{"compound": "Bi1 Sb1 Te3", "system": "ultrathin sheet, uniaxial ΔL/L0 = +1.5% along the in-plane direction orthogonal to a shortest lattice vector", "method": "HSE06@PBE", "calculated E_gap [eV]": 1.1}
{"compound": "Ge1 Si11", "space_group": "No. 5", "method": "GW (G0W0 from PBE)", "calculated E_gap [eV]": 1.1}
{"compound": "Al1 In1 Sb2", "space_group": "No. 156", "system": "applied [11-20]–[0001] shear of +1.8%", "method": "GW (G0W0 from LDA)", "calculated E_gap [eV]": 0.8}
{"compound": "Hf1 Mo1 O5", "space_group": "No. 107", "method": "PBE", "calculated E_gap [eV]": 1.0}
{"compound": "MoSe2", "system": "sheet", "method": "r²SCAN", "calculated E_gap [eV]": 1.5}
{"compound": "K1 Li1 Te1", "space_group": "No. 129", "method": "LDA", "calculated E_gap [eV]": 2.2}
{"compound": "Cs2AgBiBr6", "space_group": "P4/mmm", "system": "P4/mmm order with 67% unlike pairs", "method": "PW91", "remark": "doubtful: the gap is so narrow that the bands may be crossed or inverted", "calculated E_gap [eV]": 0.1, "measured": "Cs2AgBiBr6 (elpasolite (double perovskite), Fm-3m): band gap = 2.19 eV (powder, indirect)"}
{"compound": "In1 Nb1 O4", "space_group": "No. 52", "system": "keeping the BiNbO4 lattice", "method": "PBEsol", "calculated E_gap [eV]": 1.3}
{"compound": "γ-Si3N4", "space_group": "Fd-3m", "method": "HSE06@PBE", "calculated E_gap [eV]": 4.8, "measured": "band gap = 4.8 eV (cubic spinel, powder, soft X-ray absorption and emission spectroscopy)"}
{"compound": "Cd1 Hg1 Se2", "space_group": "No. 156", "method": "B3PW91", "calculated E_gap [eV]": 0.0}
{"compound": "Al2 C4 Hf3 Nb3", "space_group": "No. 156", "system": "under 8 GPa", "method": "PBEsol", "calculated E_gap [eV]": 0.0}
{"compound": "Al1 F3", "space_group": "No. 221", "system": "uniaxially strained by +3% along [001]", "method": "HSE06@PBE", "calculated E_gap [eV]": 9.7, "measured": "unstrained Al1 F3 (R-3c): band gap = 11.0 eV (approximate value)"}
{"compound": "S1 Se1 Sn2", "space_group": "No. 31", "method": "HSE06", "calculated E_gap [eV]": 1.2}
{"compound": "Ge1 S4 Sb2", "system": "ultrathin sheet", "method": "HSE06@PBE", "calculated E_gap [eV]": 0.5}
{"compound": "WMo3S8", "space_group": "Imm2", "method": "PBE", "calculated E_gap [eV]": 0.8}
{"compound": "Mo1 S1 Te1", "space_group": "No. 186", "method": "GW (G0W0 from PBE)", "calculated E_gap [eV]": 0.6}
{"compound": "wurtzite InP", "space_group": "No. 186", "system": "+1.6% [1-100] uniaxial strain, lateral dimensions fixed", "method": "PBE", "calculated E_gap [eV]": 0.3, "measured": "InP (P63mc): band gap = 1.42 eV (nanostructure, 300 K, photoluminescence)"}
{"compound": "Hf1 S3 Se3 Sn2", "space_group": "No. 156", "method": "HSE06", "calculated E_gap [eV]": 1.3}
{"compound": "CuCl2", "system": "sheet, +3% uniaxial strain in its plane, at right angles to a shortest lattice vector, other dimensions held", "method": "PBEsol+U", "remark": "doubtful: it relaxed to a cell whose proportions differ from the given one's by over 8%", "calculated E_gap [eV]": 1.0}
{"compound": "Al2 In1 N3", "space_group": "No. 186", "method": "PBEsol", "calculated E_gap [eV]": 1.3}
{"compound": "In2 O5 Zn2", "system": "ultrathin sheet", "method": "HSE06@PBE", "calculated E_gap [eV]": 2.9}
{"compound": "Al1 K1 Mo2 O8", "space_group": "No. 164", "system": "under 3 GPa", "method": "HSE06@PBE", "calculated E_gap [eV]": 5.7}
{"compound": "YAlO3", "space_group": "I4/mcm", "method": "PBE0@PBE", "calculated E_gap [eV]": 6.3}
{"compound": "Al2 Co1 Pt1", "space_group": "No. 123", "method": "vdW-DF-C09", "calculated E_gap [eV]": 0.0}